Simulation summary

r2SCAN predicts that Cd1 Pb1 Tl1 Y1 (Pmmm, no. 47) has a V/N of 26 Å³/atom.

r²SCAN+rVV10 gives As1 Ca2 I1 (R-3m, no. 166) a largest Brillouin scattering figure of merit n⁷p²/ρv of 538.3 10⁻⁹ m² s/kg, a pressure derivative of the average refractive index (dn/dP) of 21.49 10⁻³ per GPa, a highest photoelastic stress coefficient of 7.26 per TPa and a highest AO figure of merit for longitudinal acoustic waves of 15.4 10⁻¹⁵ s³/kg.

r²SCAN+rVV10 predicts that Cu1 Hg2 Se1 (R-3m, no. 166) has a formation energy from the elements of 0.0 eV per atom.

r²SCAN+rVV10 with independent particles and HSE06's gap gives Br5 Ga1 Sn2 (Pbcn, no. 60) a high-frequency dielectric constant ε_∞ in the independent-particle approximation of 5.97, a reciprocal dispersive power of 9.7, a variation of the optical absorption onset with polarisation of 0.20 eV, a photovoltaic efficiency limit for an absorber thickness of 500 nm of 2.6 % and an α at λ = 589 nm of 0.00 per μm.

time-dependent LDA gives Cl6 I1 Li1 (R-3, no. 148) a main peak position of the TDDFT energy-loss function of 21.1 eV.

r2SCAN predicts that F1 H1 O1 Sr1 (Pmn21, no. 31) has a crystal density of 3.52 g cm⁻³, a formation energy ΔE_cp relative to the most competing phases of 41 meV atom⁻¹ and an atomization energy per atom of 4.74 eV per atom.

r2SCAN gives As1 O4 Sb1 (P21/m, no. 11) a conduction-band density of states effective mass of 2.98 m₀, an electron effective mass in the lightest direction of 0.52 m₀, a maximum directional electron effective mass of 2.63 m₀, a CB to CB+1 separation ΔE at the CBM k-point of 0.03 eV, a valence-band DOS effective mass of 2.52 m₀ and a minimum eigenvalue of the hole effective-mass tensor of 0.46 m₀.

rev-vdW-DF2 predicts that Ga2 Mg1 Y2 (P4/mbm, no. 127) has a V/N of 23 Å³/atom.

r²SCAN+rVV10 predicts that Ba2 Mg3 Mn1 Sb4 (P3m1, no. 156) has a m_e* of 0.71 m₀.

r²SCAN+rVV10 gives monoclinic NiTa2Se5 a total magnetic moment per atom of 0.0 μB/atom.

HSE06 predicts that Cu1 H2 K1 (R-3m, no. 166) has a theoretical minimum direct band gap of 3.37 eV.

r²SCAN+rVV10 predicts that Br1 Hg1 I1 (Cmc21, no. 36) has a formation energy from the elements of -0.4 eV per atom.

r²SCAN+rVV10 predicts that Ga1 N1 O1 Zn1 (P3m1, no. 156) has a crystal density of 5.98 g cm⁻³ and an atomization energy per atom of 4.29 eV per atom.

r2SCAN gives Mg2Pd4SnSi (R-3m) a crystal density of 8.27 g cm⁻³, an atomization energy per atom of 4.10 eV per atom and a DOS at E_F of 0.361 per eV per atom.

r2SCAN predicts that Cd1 Mg2 Pd1 (Fm-3m, no. 225) has a solar absorptivity of a planar surface of 23 %, a plasmonic FOM (−Re ε/Im ε) at 633 nm of 0.27, a R(633 nm) of 59 %, a light transmittance τ_v of a layer of thickness 10 nm under daylight illumination of 20 %, a reflectance contrast between polarisations at 633 nm of 0 points and a ratio of the second-largest to the largest principal plasma energy of 1.

r2SCAN predicts that LiTiSi (P4/nmm) has a total magnetic moment per atom of 0.0 μB/atom.

r²SCAN+rVV10 predicts that SnPO3F3 (P2/c) has a formation energy from the elements of -2.4 eV per atom.

PBEsol gives Al1 Li1 Mg1 Zn1 (F-43m, no. 216) a formation energy from the elements of 0.0 eV per atom.

r²SCAN+rVV10 gives half-Heusler LiAuSb a total magnetic moment per atom of 0.0 μB/atom.

r²SCAN+rVV10 predicts that Cd1 Sn1 Te4 Tl2 (I-42m, no. 121) (remark: without LO-TO splitting) has a highest-frequency Γ mode without LO–TO splitting of 191 1/cm.

rev-vdW-DF2 predicts that Hg3 O4 S3 (Cm, no. 8) has a crystal density of 5.80 g cm⁻³.

PBEsol predicts that AlB2-type ZrB2 has an electrical resistivity of a square nanowire 8 nm wide at room temperature of 28.1 μΩ-cm.

r²SCAN, from the Fermi surface gives Be1 Ni1 Ta4 (P4/mcc, no. 124) an average Drude plasma frequency of 3.09 eV.

r2SCAN gives Al1 Si7 Sr4 (R3, no. 146) a crystal density of 3.33 g cm⁻³, a formation energy ΔE_cp relative to the most competing phases of 30 meV atom⁻¹, an atomization energy per atom of 4.03 eV per atom and a DOS at E_F of 0.21 per eV per atom.

r2SCAN predicts that ThBN (Cmcm) has a formation energy ΔE_cp relative to the most competing phases of 1 meV atom⁻¹ and a DOS at E_F of 0.27 per eV per atom.

PBEsol with the coupling to phonons predicts that Ga1 Ir1 La1 (I41md, no. 109) has a linear specific heat coefficient of 7.95 mJ/(mol K²).

r²SCAN+rVV10 predicts that Ba1 Pd1 Ru1 Sb2 (I-4m2, no. 119) (no spin) has a formation energy from the elements of -0.6 eV per atom.

r²SCAN+rVV10 predicts that Ag1 Br6 Rb2 Tl1 (P21/c, no. 14) has a formation energy from the elements of -1.2 eV per atom.

HSE06 gives F2 H1 Li1 (Pmn21, no. 31) a formation energy ΔE_cp relative to the most competing phases of 40 meV atom⁻¹.

r2SCAN predicts that C1 La2 N2 O2 (P-3m1, no. 164) has a total magnetic moment per atom of 0.0 μB/atom.

rev-vdW-DF2 gives Ba1 I1 Na1 O1 (P4/nmm, no. 129) a crystal density of 4.26 g cm⁻³ and a formation energy ΔE_cp relative to the most competing phases of 224 meV atom⁻¹.

r2SCAN gives Li1 O4 Re1 (Fd-3m, no. 227) a V/N of 14 Å³/atom. As measured, Li1 O4 Re1 (P-1) has a volume of 14.47 Å³/atom (diffraction).